First-principles data

When monoclinic Zn2SnCaO4 (C2/m, #12) is calculated with PBE, the theoretical smallest valence-to-conduction band gap at the same k-point is 1.326 eV.
We ran PBE on orthorhombic BiSrO2I (Cmcm, #63) (biaxially strained by +1% in the (010) plane) and found that its theoretical smallest valence-to-conduction band gap at the same k-point is 3.167 eV.
We ran PBE0@PBE on gamma-trigermanium tetranitride and found that its theoretical smallest valence-to-conduction band gap at the same k-point is 4.112 eV.
We ran HSE06@PBE on monoclinic Mo2W2S3Se5 (Pm, #6) (biaxially strained by -1.2% in the (001) plane) and found that its theoretical smallest valence-to-conduction band gap at the same k-point is 1.501 eV.
When monoclinic MoWS2Se2 (Cm, #8) is calculated with GW (G0W0 from PBEsol), the theoretical smallest valence-to-conduction band gap at the same k-point is 1.749 eV. Experiment gives MoWS2Se2 (alloy, P63/mmc) an optical gap of 1.74 eV (nanostructure, UV-Vis absorbance).
When rhombohedral Mg2AsBr (R-3m, #166) (biaxially strained by +1% in the (10-10) plane) is calculated with HSE06@PBE, the theoretical smallest valence-to-conduction band gap at the same k-point is 1.489 eV.
We ran LDA on trigonal Al5YN6 (P3m1, #156) (biaxially strained by +3% in the (11-20) plane) and found that its theoretical smallest valence-to-conduction band gap at the same k-point is 2.488 eV.
When trigonal GeIn3SbSe7 (P3m1, #156) (biaxially strained by -1.5% in the (0001) plane) is calculated with PBE0, the theoretical smallest valence-to-conduction band gap at the same k-point is 1.675 eV.